CrN₂Ti (space group No. 123) was studied in PBEsol, where its N(E) within ~0.2 eV of EF equals 0.394 states/eV per atom, its Fermi-surface average of vF equals 4.922 10⁵ m/s, its DOS spin polarization near EF equals 3.06 % and its maximum local spin moment equals 2.288 μB. Within LDA, the (11-20) surface of Ni2SbAs (space group P-6m2) (7.5 Å film) is found to have a N(E) within ~0.2 eV of EF of 0.604 states/eV per atom. A thin (101̄0)-oriented layer of Sr (about 7 Å thick, with Ca for the outermost Sr) was studied in PBEsol (remark: doubtful), where its N(E) within ~0.2 eV of EF equals 1.184 states/eV per atom. Within PBE, C₂TiW(112̄0) surface (space group No. 166) (7.6 Å film) is found to have a N(E) within ~0.2 eV of EF of 0.506 states/eV per atom. Within PBE, As₂BaCuNi(100) surface (space group No. 119) (4.2 Å film) is found to have a N(E) within ~0.2 eV of EF of 0.590 states/eV per atom. The (001) surface of NiFe (space group C2/m) (8.5 Å film) was studied in r²SCAN, where its N(E) within ~0.2 eV of EF equals 0.669 states/eV per atom, its DOS spin polarization near EF equals -58.31 % and its maximum local spin moment equals 3.098 μB. A thin (111)-oriented layer of Rh (about 11 Å thick, with Co for the outermost Rh) was studied in PBEsol (remark: doubtful), where its N(E) within ~0.2 eV of EF equals 1.341 states/eV per atom. Within vdW-DF-C09, GaMnNi₂(100) surface (space group No. 139) (5.6 Å film) is found to have a N(E) within ~0.2 eV of EF of 0.690 states/eV per atom, a DOS spin polarization near EF of -31.10 % and a maximum local spin moment of 3.930 μB. rock-salt TiN (space group Fm-3m) was studied in vdW-DF, where its N(E) within ~0.2 eV of EF equals 0.415 states/eV per atom and its Fermi-surface average of vF equals 7.104 10⁵ m/s. The (110) surface of NiAg2Al3 (space group P4/mmm) (6.3 Å film) was studied in r²SCAN, where its N(E) within ~0.2 eV of EF equals 0.311 states/eV per atom. Within r²SCAN, Al₄TaTi (space group No. 38) is found to have a N(E) within ~0.2 eV of EF of 0.380 states/eV per atom. Within PW91, PSn(100) surface (space group No. 107) (9.5 Å film) is found to have a N(E) within ~0.2 eV of EF of 0.628 states/eV per atom. Within PBE, Ga₈PtZn(010) surface (space group No. 21) (11.5 Å film) is found to have a N(E) within ~0.2 eV of EF of 0.389 states/eV per atom. Within PBE, AuCo₃ (space group No. 221) is found to have a N(E) within ~0.2 eV of EF of 1.014 states/eV per atom, a Fermi-surface average of vF of 3.503 10⁵ m/s, a DOS spin polarization near EF of -74.07 % and a maximum local spin moment of 1.785 μB. Au₃CuSn₄(100) surface (space group No. 12) (10.8 Å film) was studied in r²SCAN (remark: doubtful), where its N(E) within ~0.2 eV of EF equals 0.423 states/eV per atom. NiPS₃ (space group No. 12) was studied in PBE+D3(BJ) (remark: not the ground state), where its N(E) within ~0.2 eV of EF equals 0.276 states/eV per atom, its DOS spin polarization near EF equals -2.80 % and its maximum local spin moment equals 1.216 μB. Measurements on it find an ordered moment of 1.05 μB (monoclinic layered honeycomb, for Ni, quoted from earlier experiment).